First-principles data

LiBeAs (P63mc), (11-20) surface, 9.6 Å film
functional: HSE
surface formation energy: 0.86 J/m^2

tetragonal GeSe$_2$ (germanium diselenide) (I$\bar{4}$2d)
functional: HSE
calculated maximum gap around the Fermi energy: 2.576 eV
calculated gap between the highest occupied and lowest unoccupied levels: 2.576 eV
measured: GeSe2 (amorphous, glass): optical gap 2.24 eV (approximate)

cubic CsB$_3$H$_3$ (Fm$\bar{3}$m), neutral vacant B site, 28-atom cell, from the pure elements
functional: r²SCAN
defect formation energy: 3.18 eV

(100) orthorhombic Mg$_3$S$_2$Se surface (Immm), 7.4 Å film
functional: MS-PBEl
electron affinity: 3.04 eV

hexagonal TiRhP (P$\bar{6}$2m)
functional: vdW-DF-cx
remark: doubtful: it includes the strain energy of another functional's geometry
E$_f$: -1.15 eV per atom

tetragonal TiRu$_2$Pt$_2$Al$_3$ (P4mm)
functional: PET-OMat-S (machine-learned potential)
isotropic shear modulus μ (Hill approximation): 87.30 GPa
VRH-averaged elastic modulus E: 227.5 GPa
elastic constant C$_{11}$: 286.1 GPa
elastic constant C$_{12}$: 155.7 GPa
elastic constant C$_{13}$: 130.0 GPa
elastic constant C$_{33}$: 329.5 GPa

Ta2Cr2O11 (R-3m), H substituting for O (site 3 of 3), 1 in 22
functional: r²SCAN
remark: doubtful: differences from other cells or methods may come from unequal k-meshes, smearings or other settings
maximum site-projected spin moment: 0.816 μB

Co8In (I4/mmm)
functional: r²SCAN
E$_f$: 0.07 eV per atom

AgCu2I4 (I-4), Br substituting for I, 1 in 20
functional: r²SCAN
substitutional energy: -0.23 eV

(100) orthorhombic In$_2$Te surface (Cmcm), 4.3 Å film
functional: HSE
remark: doubtful: it includes the strain energy of another functional's geometry
surface formation energy: 0.28 J/m^2

(010) orthorhombic Cu$_2$GeSe$_2$Te surface (Imm2), 11.9 Å film
functional: GGA-PBEsol
surface formation energy: 0.37 J/m^2

monoclinic MoCoNiSi$_3$ (Pm)
functional: r²SCAN
atomic volume: 13.5 Å³ per atom

triclinic RbLiSnBr$_5$Cl (P1)
functional: GGA-PBEsol
m$_e$*: 0.72 m_0

CuSnBiTe3 (P21/m), (110) surface, 7.7 Å film
functional: GGA-PBEsol
average nearest-neighbor distance: 2.750 Å
film thickness t from the outermost nuclear positions: 6.743 Å
shortest interatomic distance: 2.494 Å

SrTe2 (C2/c)
functional: MACE-MPA-0 (machine-learned potential)
remark: doubtful
atomic volume: 36.8 Å³ per atom

(11$\bar{2}$0) hexagonal Nb$_4$ZnSnC$_2$ surface (P$\bar{6}$m2), 6.3 Å film
functional: r²SCAN
average nearest-neighbor distance: 2.249 Å
film thickness t from the outermost nuclear positions: 5.451 Å
shortest interatomic distance: 2.058 Å

(110) cubic AuBi surface (Fm$\bar{3}$m), 18.6 Å film
functional: HISS+SOC
average DOS within approximately ±0.2 eV of the Fermi level: 0.414 states/eV per atom

tetragonal V$_2$MoRu$_3$ (P4/mmm)
functional: GGA-PBEsol
bulk modulus B: 281 GPa

Sc2ZnAl (P4/mmm), Y substituting for Sc, 25% Y
functional: r²SCAN
lattice parameter a: 3.397 Å
cell length c: 6.898 Å
average distance from the impurity site to the 14 nearest atoms: 3.195 Å
relative change in mean atomic volume: 5.220 %

tetragonal zinc orthotitanate, Pt-for-Zn substitution (6-fold site), 1 in 8
functional: HSE
calculated maximum gap around the Fermi energy: 2.579 eV
calculated gap between the highest occupied and lowest unoccupied levels: 2.579 eV
measured: undoped Zn2TiO4 (cubic inverse spinel, Fd-3m): optical gap 3.56 eV (direct Tauc plot, phase assigned within multiphase powder, diffuse reflectance Tauc plot)

monoclinic Fe$_3$Ni$_8$ (C2/m)
functional: r²SCAN
shortest interatomic distance: 2.459 Å

MgAg3Zn3 (P63/m)
functional: r²SCAN+D4
calculated energy gap: 0.00 eV

Ir3Si2 (P-3m1), (11-20) surface, 7.9 Å film
functional: GGA-PBEsol
surface formation energy: 2.46 J/m^2

ZrSSe (Pmn21), sheet, 5 layers
functional: HSE06+D3
remark: doubtful: the cell may not be fully relaxed
calculated energy gap: 1.34 eV
measured: bulk ZrSSe (alloy, P-3m1): band gap 1.32 eV (optical absorption)